formula; space group; system; theory; remark; result; experimental value
In; Cmce; -; DFT (LDA); -; "near-Fermi-level density of states (DOS, window half-width ≈ 0.2 eV) 0.247 states/eV per atom; mean Fermi velocity ⟨vF⟩ 7.383 10⁵ m/s"; -
TaSe2; P63/mmc; sheet, 2 layers; PBE+D3(BJ); -; near-Fermi-level density of states (DOS, window half-width ≈ 0.2 eV) 0.805 states/eV per atom; -
PdPtGe₂ (010); Pmn2₁; 5.8 Å slab; DFT-PBEsol; -; near-Fermi-level density of states (DOS, window half-width ≈ 0.2 eV) 0.577 states/eV per atom; -
CsCl-type AlNi (110); -; 8.2 Å slab; revPBE; -; near-Fermi-level density of states (DOS, window half-width ≈ 0.2 eV) 0.524 states/eV per atom; -
Sn₂Fe; I4/mcm; -; DFT-PBEsol; not the ground state; "near-Fermi-level density of states (DOS, window half-width ≈ 0.2 eV) 0.535 states/eV per atom; spin polarization ratio near the Fermi energy -25.45 %; maximum local spin moment 1.576 μ_B"; ordered moment 1.7 μB (for Fe, at 5 K)
FeMnCaP₂ (100); I4̄m2; 3.8 Å slab; DFT-PBE; doubtful; near-Fermi-level density of states (DOS, window half-width ≈ 0.2 eV) 1.259 states/eV per atom; -
Sn₂PdAu; -; (112̄0) slab, ~8 Å thick, outermost Sn replaced by In; DFT-PBEsol; -; near-Fermi-level density of states (DOS, window half-width ≈ 0.2 eV) 0.540 states/eV per atom; -
body-centered cubic K (110); -; 14.9 Å slab; DFT (r2SCAN); -; near-Fermi-level density of states (DOS, window half-width ≈ 0.2 eV) 0.851 states/eV per atom; -
NiCoSi₂; Pmc2₁; -; DFT (r2SCAN); -; near-Fermi-level density of states (DOS, window half-width ≈ 0.2 eV) 0.304 states/eV per atom; -
MoZrN₂ (112̄0); P6̄m2; 4.5 Å slab; DFT (LDA); -; near-Fermi-level density of states (DOS, window half-width ≈ 0.2 eV) 0.616 states/eV per atom; -
Ni₂CoSi₆ (112̄0); P3̄m1; 5.6 Å slab; DFT-PBEsol; doubtful; near-Fermi-level density of states (DOS, window half-width ≈ 0.2 eV) 0.473 states/eV per atom; -
β1-ZnNi; P4/mmm; -; DFT (r2SCAN); -; "near-Fermi-level density of states (DOS, window half-width ≈ 0.2 eV) 0.283 states/eV per atom; mean Fermi velocity ⟨vF⟩ 7.431 10⁵ m/s"; -
rock-salt LuBi; Fm-3m; (001) surface, 12.3 Å film; DFT (LDA); -; near-Fermi-level density of states (DOS, window half-width ≈ 0.2 eV) 0.159 states/eV per atom; -
YVRu2; P4/mmm; (110) surface, 6.5 Å film; DFT-PBE; -; near-Fermi-level density of states (DOS, window half-width ≈ 0.2 eV) 0.850 states/eV per atom; -
CoGa3; P42/mnm; (100) surface, 9.4 Å film; DFT (LDA); -; near-Fermi-level density of states (DOS, window half-width ≈ 0.2 eV) 0.566 states/eV per atom; -
beta-tin Si; I41/amd; (001) surface, 7.2 Å film; SCC-DFTB (tight binding); -; near-Fermi-level density of states (DOS, window half-width ≈ 0.2 eV) 0.418 states/eV per atom; -
Hg₂MgLi₄Ge; R3m; -; vdW-DF; -; near-Fermi-level density of states (DOS, window half-width ≈ 0.2 eV) 0.236 states/eV per atom; -
NiPtCo₂Fe₂ (010); Amm2; 3.6 Å slab; DFT-PBEsol; -; "near-Fermi-level density of states (DOS, window half-width ≈ 0.2 eV) 1.369 states/eV per atom; spin polarization ratio near the Fermi energy -69.78 %; maximum local spin moment 2.916 μ_B"; -
FeVB₂ (010); Amm2; 6.0 Å slab; DFT-PBE; -; "near-Fermi-level density of states (DOS, window half-width ≈ 0.2 eV) 0.734 states/eV per atom; spin polarization ratio near the Fermi energy 2.88 %; maximum local spin moment 1.882 μ_B"; -
NbSe2; P63/mmc; sheet, 2 layers; DFT-PBE; -; near-Fermi-level density of states (DOS, window half-width ≈ 0.2 eV) 0.853 states/eV per atom; -
PtCu4; R-3m; -; DFT-PBEsol; -; near-Fermi-level density of states (DOS, window half-width ≈ 0.2 eV) 0.340 states/eV per atom; -
CrMoCN; P3m1; (11-20) surface, 5.6 Å film; DFT (LDA); doubtful; near-Fermi-level density of states (DOS, window half-width ≈ 0.2 eV) 0.676 states/eV per atom; -
BaSrPt2Sb6; Amm2; (110) surface, 8.0 Å film; DFT (r2SCAN); doubtful; near-Fermi-level density of states (DOS, window half-width ≈ 0.2 eV) 0.426 states/eV per atom; -
PdPtSi; C2/m; -; DFT-PBEsol; -; near-Fermi-level density of states (DOS, window half-width ≈ 0.2 eV) 0.313 states/eV per atom; -